When NaB15 [Imma] (on the HSE06 structure) is calculated with QSGW with the vertex, the calculated band gap Eg is 0.90 eV.
As measured, Cs2SnP2Se6 (P21/c) has a band gap of 2.06 eV (monoclinic). We ran DD-RSH-CAM with r²SCAN's spin-orbit coupling on Cs2SnP2Se6 [P21/c, #14] (geometry optimized at the r²SCAN+rVV10 level) and found that its calculated band gap Eg is 3.26 eV.
In the lab, YbAs (Fm-3m) shows a band gap of 0 eV (a metal, no gap). When YbAs [Fm-3m] is calculated with rev-vdW-DF2, the calculated band gap Eg is 0.00 eV.
When TiNiSb [F-43m] (on the r2SCAN structure) is calculated with GLLB-SC, the calculated band gap Eg is 0.00 eV.
In experiments on NaNbO3 (Pbcm), the band gap is 3.45 eV (orthorhombic perovskite). We ran mTASK on P-phase NaNbO3 (using the r²SCAN-relaxed structure) and found that its calculated band gap Eg is 3.52 eV.
We ran HSE06 with spin-orbit coupling on KIn(TeO3)2 [Pnma, #62] (using the r²SCAN-relaxed structure) and found that its calculated band gap Eg is 4.10 eV.
We ran r²SCAN+D4 on Ba3Er2P4S16 [Pbcn, #60] (remark: 4f levels left out) and found that its calculated band gap Eg is 2.73 eV.
We ran RPBE on β-Na2S2 and found that its calculated band gap Eg is 1.29 eV.
Measurements on HfO2 (P21/c) find a band gap of 6.0 eV (monoclinic, approximate). We ran LC-ωPBE on baddeleyite-type HfO2 (using the r²SCAN-relaxed structure) and found that its calculated band gap Eg is 11.32 eV.
When Bi2O3 (P21/c) is measured, the band gap is 2.85 eV (α, monoclinic). We ran HSE06 with spin-orbit coupling on α-Bi2O3 [P21/c, #14] (using the r²SCAN-relaxed structure) and found that its calculated band gap Eg is 3.08 eV.
In the lab, GaNb4S8 (F-43m) shows a band gap of 0.13 eV (cubic lacunar spinel, single crystal, 300 K, infrared reflectivity). We ran PBEsol+DMFT at 600 K with a fixed double counting, paramagnetic on GaNb4S8 [F-43m] (on the r2SCAN structure) and found that its calculated band gap Eg is 0.00 eV.
We ran B3LYP on IrSb3 [Im-3, #204] and found that its calculated band gap Eg is 0.69 eV.
As measured, CaO (Fm-3m) has a band gap of 6.9 eV (rocksalt). We ran PBEsol on rock-salt CaO [Fm-3m, #225] and found that its calculated band gap Eg is 3.54 eV.
In experiments on RbAuI3 (C2/m), the band gap is 1.11 eV (distorted double perovskite, monoclinic, powder absorption spectroscopy). When RbAuI3 [C2/m, #12] (geometry optimized at the r²SCAN+rVV10 level) is calculated with evGW0, the calculated band gap Eg is 1.27 eV.
When CsLu7S11 [Cmce, #64] is calculated with r²SCAN0, the calculated band gap Eg is 3.84 eV.
Experimentally, GeP (C2/m) has a band gap of 0.9 eV. We ran an optimally tuned hybrid with spin-orbit coupling on monoclinic GeP [C2/m] (on the r2SCAN+rVV10 structure) and found that its calculated band gap Eg is 1.03 eV.